DFT results

Li2HgGeTe4 [I-42m] by SevenNet-0 (machine-learned potential) (remark: without LO-TO splitting) -> highest optical phonon frequency at Γ 277 cm⁻¹
K2AlGaTe4 [I-42m] by BEEF-vdW -> CBM effective mass 0.36 m_0
SrCuSF [P4/nmm] by r²SCAN -> Voigt–Reuss–Hill shear modulus 37.94 GPa, E_VRH 97.34 GPa, elastic stiffness coefficient c11 143.4 GPa, elastic stiffness coefficient c12 34.12 GPa, elastic stiffness coefficient c13 53.44 GPa
TiSn2Se6 [P-31m], lattice parameters set to TiSn2S6 values by r2SCAN+D3(BJ) (remark: without LO-TO splitting) -> highest optical phonon frequency at Γ 299 cm⁻¹
MnCoSe2 [P-4m2] by HSE06 (remark: doubtful) -> calculated band-gap energy 0.41 eV
In2Al2P3As [R3m] by HSE06 -> calculated band-gap energy 1.49 eV
CsKBe2Br6 [Cm] by r²SCAN -> V/N 32.4 Å³ per atom
AgSnGaF6 [P312], pressure: 15 GPa by r²SCAN (remark: without LO-TO splitting) -> highest optical phonon frequency at Γ 576 cm⁻¹
BaLa2Ru [R3m] by PBEsol+DMFT -> long-time d-shell moment in the paramagnet (maximum over sites) 0.061 μ_B, highest instantaneous on-site magnetic moment of the d electrons 1.449 μ_B, quasiparticle mass enhancement 1.022
NaBaCaAgBr6 [R3] by r²SCAN (remark: doubtful: the cell and its end members may not have kept one structure) -> mixing energy relative to NaCa2AgBr6 and NaBa2AgBr6 in the R3 structure 6.179 meV per atom
V2WGe2Si4 [C222] by PBEsol -> electron-phonon resistivity at 300 K 40.7 micro-ohm cm
BSeF [P3m1] by r2SCAN+D3(BJ) -> lattice parameter along the a axis 3.273 Å, crystal density 3.831 g/cm3, average distance from each atom to its closest neighbor 1.600 Å
MgCa3O4 [Pmmm] by HSE06 -> calculated smallest direct gap 5.678 eV
CaGe2Te3 [Immm] by PBEsol -> calculated band-gap energy 0.70 eV
BN [P-6m2], +1.5% uniaxial strain parallel to [0001] by HSE06 -> calculated band-gap energy 5.68 eV [measured: unstrained BN (P-6m2): optical gap = 6.04 eV (deep-UV cryogenic micro-photoluminescence of the exciton)]
AgMg2AlS4 [I-42m] by PBEsol -> directionally averaged hole effective mass (harmonic mean) 1.796 m_0, Voigt–Reuss–Hill shear modulus 19.46 GPa, E_VRH 53.05 GPa, elastic stiffness coefficient c11 81.36 GPa, elastic stiffness coefficient c12 58.06 GPa
Pb6STe5 [P-3m1] by PBEsol -> V/N 32.0 Å³ per atom
Ba3B2Ti3O12 [P-62m], (0001) in-plane biaxial strain of +0.8% by r²SCAN -> strain energy per atom 1.368 meV per atom, average in-plane stress (σ_xx + σ_yy)/2 (tensile > 0) 2.102 GPa
Sr2N2Cl [C2/c] by PBEsol -> V/N 19.2 Å³ per atom
AuPS2 [Cm] by LDA -> compression modulus 52 GPa
Co2SiGe2 [P-3m1] by r²SCAN -> formation enthalpy -0.07 eV atom⁻¹
Ta2SiP [P4mm] by PBEsol -> DOS near E_F (about ±0.2 eV) 0.465 states/eV per atom, ⟨v_F⟩ 4.488 10⁵ m/s, Voigt–Reuss–Hill shear modulus 99.50 GPa, E_VRH 252.0 GPa, elastic stiffness coefficient c11 275.3 GPa, elastic stiffness coefficient c12 122.2 GPa
HfTiPd [P4/nmm] by vdW-DF3-opt2 -> DOS near E_F (about ±0.2 eV) 0.675 states/eV per atom
CaAgPtGe2 [I-4m2] by r²SCAN -> V/N 19.5 Å³ per atom